Relaxed structures from a DFT study of BP (F-43m) with Sn on 6.25% of the B sites (2.7×10²¹ cm⁻³); periodic array of neutral dopants, at the undoped r2SCAN lattice

They can include metastable forms, forms that only their symmetry keeps from distorting, and reference structures, such as a clean host or a free molecule. Many lattices were held, and may come from another functional.

A doped cell (SnB15P16), relaxed in r2SCAN on the undoped crystal's lattice:
{"group": "I-43m", "cell": {"a": 9.072}, "sites": [["B", "6b", 0, 0, 0.5], ["B", "24g", 0.0001, 0.2558, 0.2558], ["P", "8c", 0.1483, 0.1483, 0.1483], ["P", "24g", 0.1218, 0.1218, 0.6243], ["Sn", "2a", 0, 0, 0]]}
